{"formula": "monoclinic SnSi2", "sg": "Cm", "xc": "GFN1-xTB (tight binding)", "cell volume per atom [Å^3/atom]": 24.8}
{"formula": "Na2AgI3", "sg": "P-3m1", "xc": "r²SCAN", "cell volume per atom [Å^3/atom]": 32.0}
{"formula": "orthorhombic HfGeO4", "sg": "Cmmm", "xc": "r²SCAN", "cell volume per atom [Å^3/atom]": 10.9, "expt.": "HfGeO4 (I41/a): volume 10.34 Å³/atom (diffraction)"}
{"formula": "ZrHf2NbSi4", "sg": "Pmmm", "xc": "PBEsol", "cell volume per atom [Å^3/atom]": 16.8}
{"formula": "cubic CoFe", "sg": "Pm-3m", "case": "pressurized to 6 GPa", "xc": "PBEsol", "cell volume per atom [Å^3/atom]": 10.7, "expt.": "CoFe (Pm-3m) at ambient pressure: volume 11.66 Å³/atom (diffraction)"}
{"formula": "BSb", "sg": "Fmm2", "xc": "LDA", "cell volume per atom [Å^3/atom]": 22.0}
{"formula": "monoclinic LaLuCu2O4", "sg": "C2/m", "xc": "PBE", "cell volume per atom [Å^3/atom]": 16.4}
{"formula": "rhombohedral ordered Sn0.5Ge0.2Si0.3", "sg": "R3m", "case": "+3% axial strain in the [0001] direction", "xc": "PBE", "cell volume per atom [Å^3/atom]": 29.3}
{"formula": "cubic NbN", "sg": "Fm-3m", "xc": "r²SCAN", "cell volume per atom [Å^3/atom]": 11.0, "expt.": "volume 10.47 Å³/atom (diffraction)"}
{"formula": "trigonal ordered Mg0.25Zn0.75S0.75Te0.25", "sg": "P3m1", "case": "+3% axial strain in the [11-20] direction", "xc": "PBE+D3(BJ)", "cell volume per atom [Å^3/atom]": 22.9}
{"formula": "tetragonal ordered AlP0.75As0.25", "sg": "I-42m", "xc": "GFN1-xTB (tight binding)", "cell volume per atom [Å^3/atom]": 21.4}
{"formula": "cubic ordered Si0.125Ge0.875", "sg": "P-43m", "xc": "PBE", "cell volume per atom [Å^3/atom]": 23.4}
{"formula": "Li3As", "sg": "P6/mmm", "xc": "PBE", "cell volume per atom [Å^3/atom]": 22.0, "expt.": "Li3As (P63/mmc): volume 16.27 Å³/atom (diffraction)"}
{"formula": "ScGaO3", "sg": "Pm-3m", "xc": "MACE-MPA-0+D3(BJ) (machine-learned potential)", "cell volume per atom [Å^3/atom]": 10.6}
{"formula": "AlAs", "sg": "R-3m", "xc": "r²SCAN", "cell volume per atom [Å^3/atom]": 18.2, "expt.": "AlAs (F-43m): volume 22.67 Å³/atom (diffraction)"}
{"formula": "tetragonal Bi2O2Se", "sg": "I4/mmm", "xc": "PET-OMat-S (machine-learned potential)", "cell volume per atom [Å^3/atom]": 19.1, "expt.": "volume 18.49 Å³/atom (diffraction)"}
{"formula": "body-centered cubic V", "xc": "WC", "cell volume per atom [Å^3/atom]": 13.1, "expt.": "volume 13.86 Å³/atom (diffraction)"}
{"formula": "TaGa3", "sg": "I4/mmm", "case": "-1% biaxial strain in the (001) plane", "xc": "PBE", "cell volume per atom [Å^3/atom]": 15.9, "expt.": "unstrained TaGa3 (I4/mmm): volume 16.05 Å³/atom (diffraction)"}
{"formula": "Ti6IrAu", "sg": "Pm-3", "case": "+1.5% uniaxial strain along [001]", "xc": "PET-MAD-S 1.6 (machine-learned potential)", "cell volume per atom [Å^3/atom]": 16.2}
{"formula": "L12 Fe3Ni", "sg": "Pm-3m", "xc": "SevenNet-0 (machine-learned potential)", "cell volume per atom [Å^3/atom]": 11.6}
{"formula": "Pt2Mo-type VNi2", "xc": "LDA", "cell volume per atom [Å^3/atom]": 10.6, "expt.": "volume 11.57 Å³/atom (diffraction)"}
{"formula": "rhombohedral AgCrTe2", "sg": "R3m", "case": "(0001) in-plane biaxial strain of +2%", "xc": "PBE", "cell volume per atom [Å^3/atom]": 27.1}
{"formula": "monoclinic ordered In0.5Ga0.25Al0.25Sb", "sg": "Cm", "case": "(001) in-plane biaxial strain of +4.5%", "xc": "PBE", "cell volume per atom [Å^3/atom]": 35.0}
{"formula": "rhombohedral CaSiO3", "sg": "R-3c", "xc": "rigid-ion Morse (force field)", "remark": "doubtful", "cell volume per atom [Å^3/atom]": 9.7, "expt.": "CaSiO3 (P-1): volume 13.23 Å³/atom (diffraction)"}
{"formula": "Ga2ScAlO6", "sg": "P4/mmm", "xc": "PBE", "cell volume per atom [Å^3/atom]": 11.9}
{"formula": "A15 Mo3Pt", "xc": "PBEsol", "cell volume per atom [Å^3/atom]": 15.2, "expt.": "volume 15.50 Å³/atom (diffraction)"}
{"formula": "orthorhombic FePt2Cu", "sg": "Pmmm", "case": "+1% axial strain in the [010] direction", "xc": "CHGNet 0.3.0 (machine-learned potential)", "cell volume per atom [Å^3/atom]": 14.0}
{"formula": "cubic Li3Sb", "xc": "rVV10", "cell volume per atom [Å^3/atom]": 17.8, "expt.": "volume 17.75 Å³/atom (diffraction)"}
{"formula": "TaN", "sg": "P63/mmc", "xc": "PBEsol", "cell volume per atom [Å^3/atom]": 10.4, "expt.": "volume 9.89 Å³/atom (diffraction)"}
{"formula": "monoclinic ordered SnGe1.5Si0.5N4", "sg": "C2/m", "case": "+0.8% axial strain in the [100] direction", "xc": "MACE-MPA-0 (machine-learned potential)", "cell volume per atom [Å^3/atom]": 11.0}
{"formula": "cubic Li2DyCo", "sg": "P-43m", "xc": "PBE", "cell volume per atom [Å^3/atom]": 17.4}
{"formula": "Heusler MnCo2Sb", "sg": "Fm-3m", "xc": "PBEsol", "cell volume per atom [Å^3/atom]": 13.0}